When Ge3C5 (Cm) (at p = 3 GPa) is calculated with rev-vdW-DF2, the a-axis lattice constant is 11.73 angstrom, the lattice parameter b is 3.098 angstrom, the c-axis length is 5.348 angstrom, the density ρ is 4.770 g/cc, the mean nearest-neighbor separation is 1.614 angstrom and the shortest C–X distance (X in the first shell) is 1.353 angstrom.

We ran PBE+D3(BJ) on In2Ga2Se3Te (P3m1) (remark: without LO-TO splitting) and found that its highest Γ-point phonon frequency is 257 1/cm.

We ran GGA-PBE on Cs3RbPt2Cl12 (P-4m2) (+2.25% shear deformation between [001] and [100]) (remark: without LO-TO splitting) and found that its highest Γ-point phonon frequency is 318 1/cm.

When HfSnS2Se2 (P3m1) is calculated with PBE+D3(BJ), the volume is 23.5 Å^3/atom.

When TiSnAs2Se2 (Imm2) is calculated with r2SCAN+rVV10 (remark: doubtful: it includes the strain energy of another functional's geometry), the formation energy from the elements is -0.42 eV per atom.

When CaTiO2S (P3m1) is calculated with GW (G0W0 from PBEsol), the computed Eg^dir is 3.429 eV.

When PbFeO2 (P4/mmm) is calculated with r²SCAN, the formation energy from the elements is -0.68 eV per atom.

We ran PET-OMat-S (machine-learned potential) on HfZr6TiN8 (P2/m) and found that its formation energy from the elements is -1.80 eV per atom.

When ScGdO3 (P3m1) is calculated with MACE-MPA-0 (machine-learned potential), the formation energy from the elements is -3.55 eV per atom.

When hafnium titanate (HfTiO4) (P-42_1m) is calculated with r²SCAN, the volume is 11.5 Å^3/atom.

We ran HSE06@PBE on Ga2AlAs3 (P3m1) and found that its computed Eg is 1.24 eV.

When LiVF4 (I4_1/a) (NM calculation) is calculated with revPBE (remark: doubtful: it includes the strain energy of another functional's geometry), the energy relative to the ferromagnetically initialized configuration is 1097 meV per V atom.

We ran MS2 on an ultrathin sheet of NbMoS4 (under an in-plane biaxial strain of -1%) and found that its density of states within about 0.2 eV of the Fermi energy is 0.454 states/eV per atom.

When silicon diselenide (SiSe2) (P4_2/mnm) is calculated with PBE+D3(BJ), the volume is 20.9 Å^3/atom. As measured, SiSe2 (Ibam) has a volume of 28.28 Å³/atom (diffraction).

We ran PET-OMAD-S (machine-learned potential) on Ga4C3 (R-3m) (remark: without LO-TO splitting) and found that its highest Γ-point phonon frequency is 663 1/cm.

When TlInClBr (P4mm) (uniaxial strain ε = -1% along [001]) is calculated with DFT-LDA (remark: doubtful), the harmonic mean of the directional hole effective masses is 0.213 mₑ.

When lead bromide (PbBr2) (P-3m1) is calculated with HSE06@PBE, the computed Eg is 3.18 eV. In experiments on PbBr2 (Pnma), the band gap is 4.1 eV (8 K, two-photon excitation spectroscopy).

When zirconium nitride (ZrN) (P6_3/mmc) is calculated with r²SCAN, the volume is 12.6 Å^3/atom. Experiment gives ZrN (Fm-3m) a volume of 11.99 Å³/atom (diffraction).

We ran SCAN on 10H-zinc sulfide and found that its computed Eg^dir is 2.730 eV. As measured, ZnS (cubic, F-43m) has a band gap of 3.8 eV (single crystal).

When SnSi4C5 (R3m) is calculated with LAK, the computed Eg^dir is 3.238 eV.

When Ga2AlN3 (P3m1) (ordering with P3m1 symmetry, 17% of pairs unlike) is calculated with r2SCAN+rVV10 (remark: doubtful: it includes the strain energy of another functional's geometry), the energy difference ΔE with respect to the P3m1 arrangement having 33% dissimilar-atom pairs is -0.705 meV atom⁻¹.

When In3Sb3P4As2 (Cm) is calculated with r²SCAN, the density of states within about 0.4 eV of the Fermi energy is 0.195 states/eV per atom.

When CrMnBi2 (P-3m1) is calculated with PET-OMat-S (machine-learned potential), the volume is 23.3 Å^3/atom.

When NbSiC2 (P3m1) is calculated with GGA-PBEsol, the a-axis lattice constant is 3.196 angstrom, the c-axis length is 10.94 angstrom, the density ρ is 4.977 g/cc and the mean nearest-neighbor separation is 1.962 angstrom.

When MgZnO2 (Pmn2_1) ((001) in-plane biaxial strain of +2%) is calculated with PBE+D3(BJ), the harmonic mean of the directional hole effective masses is 0.869 mₑ.

When W2NbCN2 (Cm) (ordering with Cm symmetry, 67% of pairs unlike) is calculated with rev-vdW-DF2 (remark: doubtful: it includes the strain energy of another functional's geometry), the formation energy from the elements is -0.51 eV per atom.

When Mg7Nb (Fm-3m) is calculated with GGA-PBE, the isotropic aggregate VP is 5.908 km s⁻¹, the polycrystalline shear wave velocity is 3.382 km s⁻¹ and the Debye temperature from elastic constants is 404.2 K.

We ran GGA-PBE on MgSnS2 (P4/mmm) and found that its formation energy from the elements is -0.80 eV per atom.

We ran r²SCAN on Ni3PtSi4 (Pm) (uniaxial strain ε = +1.2% along [001]) and found that its longest Si–X distance (X = first-shell neighbor) is 2.753 angstrom and its mean strain normal to the load axis is -0.364 %.

When TaTi3Si3Ge (Pm) is calculated with PET-MAD-S 1.6 (machine-learned potential), the volume is 15.4 Å^3/atom.

When zinc germanium nitride (ZnGeN2) (R3m) is calculated with DFT-LDA, the volume is 11.2 Å^3/atom. Experiment gives ZnGeN2 (Pna21) a volume of 11.40 Å³/atom (diffraction).

When SnSiO4 (F-43m) (at p = 0.5 GPa) is calculated with rigid-ion Morse (force field), the volume is 22.4 Å^3/atom.